Simulation summary

α-Bi2Se3, -1.5% uniaxial strain along [0001] by rVV10 (remark: without LO-TO splitting) → highest Γ-point phonon frequency 169 cm-1 [experiment: Bi2Se3 (R-3m): highest zone-centre phonon = 178 cm⁻¹ (at 4 K, by Raman scattering, on a single crystal)]
tetragonal Au2Nb3 (I4/mmm), -1.5% uniaxial strain along [100] by DFT-HSE06 (remark: without LO-TO splitting) → highest Γ-point phonon frequency 255 cm-1
orthorhombic Mo4W3Ta (Pmmm), -1.5% biaxial strain in the (100) plane by PET-OMat-S (machine-learned potential) (remark: without LO-TO splitting) → highest Γ-point phonon frequency 270 cm-1
hexagonal CdS, -2.25% uniaxial strain along [1-100], other dimensions held by DFT-HSE06 (remark: without LO-TO splitting) → highest Γ-point phonon frequency 305 cm-1 [experiment: CdS (F-43m): highest zone-centre phonon = 246 cm⁻¹ (film, 4.1 nm, 100 K, in situ resonant Raman)]
orthorhombic Mg6Ni3RhCo2 (Immm), -1% biaxial strain in the (001) plane by PET-MAD-S 1.6 (machine-learned potential) (remark: without LO-TO splitting) → highest Γ-point phonon frequency 355 cm-1
orthorhombic PdSe2F (C222_1), +3% uniaxial strain along [100] by MACE-MPA-0 (machine-learned potential) (remark: without LO-TO splitting) → highest Γ-point phonon frequency 296 cm-1
monoclinic Zn4SSeTe2 (Cm), +1.5% uniaxial strain along [010] by DFT-PBEsol (remark: without LO-TO splitting) → highest Γ-point phonon frequency 298 cm-1
SrYScTe4 (P2/m) by PET-OMAD-S (machine-learned potential) (remark: without LO-TO splitting) → highest Γ-point phonon frequency 219 cm-1
trigonal WVNb (P-3m1) by DFT-PBEsol (remark: without LO-TO splitting) → highest Γ-point phonon frequency 274 cm-1
monoclinic PbSrBa2Se4 (P2/m), +1.5% biaxial strain in the (001) plane by DFT-PBEsol (remark: without LO-TO splitting) → highest Γ-point phonon frequency 140 cm-1
tetragonal Nb2HfN (P4/nmm) by DFT-PBEsol (remark: without LO-TO splitting) → highest Γ-point phonon frequency 568 cm-1
cubic NiIr (Pm-3m), on the lattice of IrAl by DFT-PBEsol (remark: without LO-TO splitting) → highest Γ-point phonon frequency 191 cm-1
trigonal SnTaS3Te (P3m1) by rev-vdW-DF2 (remark: without LO-TO splitting) → highest Γ-point phonon frequency 375 cm-1
tetragonal Al2ZnPtCa (I4mm) by DFT-HSE06 (remark: without LO-TO splitting) → highest Γ-point phonon frequency 313 cm-1
tetragonal Re3Si4 (I4/mmm), at 4 GPa by DFT-PBEsol (remark: without LO-TO splitting) → highest Γ-point phonon frequency 443 cm-1
tetragonal SnCuZr2 (P4/mmm), on the lattice of Ti2CuSn by DFT-PBEsol (remark: without LO-TO splitting) → highest Γ-point phonon frequency 296 cm-1
Pd6AgAu3Sb2 (Cm) by DFT-r2SCAN (remark: doubtful: it relaxed to a cell whose proportions differ from the given one's by over 8%; without LO-TO splitting) → highest Γ-point phonon frequency 183 cm-1
triclinic Al4Te3SeAt4 (P1), at 2 GPa by r2SCAN+D3(BJ) (remark: without LO-TO splitting) → highest Γ-point phonon frequency 399 cm-1
TiNb2N (P4/nmm), on the lattice of HfNb2N by DFT-HSE06 (remark: without LO-TO splitting) → highest Γ-point phonon frequency 633 cm-1
anatase (TiO2) by PBEsol+U (remark: without LO-TO splitting) → highest Γ-point phonon frequency 642 cm-1 [experiment: highest zone-centre phonon = 639 cm⁻¹ (anatase, powder, Raman)]
monoclinic ZnAg2SiSe2S2 (C2) by DFT-r2SCAN (remark: without LO-TO splitting) → highest Γ-point phonon frequency 486 cm-1
Ti2Si5C7 (R3m) by PET-OMat-S+D3(BJ) (machine-learned potential) (remark: without LO-TO splitting) → highest Γ-point phonon frequency 884 cm-1
orthorhombic CdHgBeTe3 (Imm2), on the lattice of BeHgZnTe3 by MACE-MPA-0 (machine-learned potential) (remark: without LO-TO splitting) → highest Γ-point phonon frequency 474 cm-1
tetragonal RbKCs2S2 (P-4m2) by DFT-r2SCAN (remark: without LO-TO splitting) → highest Γ-point phonon frequency 179 cm-1